Calculated properties

ZrSi5N8 (No. 6), -0.8% (100) biaxial strain by GFN1-xTB (tight binding) -> average volume per atom 11.9 Å³/atom
CSiO4 (No. 109) by HSE06@PBE -> calculated E_gap 7.10 eV
TaTiHfN3 (No. 164) by GGA-PBEsol -> average volume per atom 10.4 Å³/atom
WZrPBr (No. 25) by PET-OMAD-S (machine-learned potential) -> average volume per atom 23.9 Å³/atom
Tl2As2TiS6 (P-3) by GLLB-SC (remark: doubtful) -> CBM effective mass 1.25 m_0
MoReNa2O6 (No. 148) by vdW-DF-cx -> electronic DOS in a window of about ±0.2 eV centered on the Fermi energy 0.269 states/eV per atom
K3RbSeTe4 (Imm2), -1.5% biaxial strain in the (001) plane by GGA-PBE -> strain along the (001) plane normal 0.798 %
TiZr3N4 (No. 123), +0.75% (001) biaxial strain by LAK -> calculated E_gap 0.00 eV
Pb2STe (No. 12), [001] axis strained uniaxially by -3% by GGA-PBEsol -> longest S–neighbour distance in the first coordination sphere 3.095 Å, mean transverse strain ε_trans 1.001 %
PtFe6Ge (No. 123) by revPBE -> magnetization M 1.84 Bohr magnetons per atom
TiZrBa2O6 (No. 99) by LDA -> calculated E_gap 1.74 eV; vs experiment: TiZrBa2O6 (alloy, Pm-3m): band gap 3.3 eV (diffuse reflectance)
α-Zr, +2.25% [0001]/[1-100] shear strain by EAM (force field) (remark: without LO-TO splitting) -> highest phonon wavenumber at q = 0 (without LO–TO splitting) 170 cm-1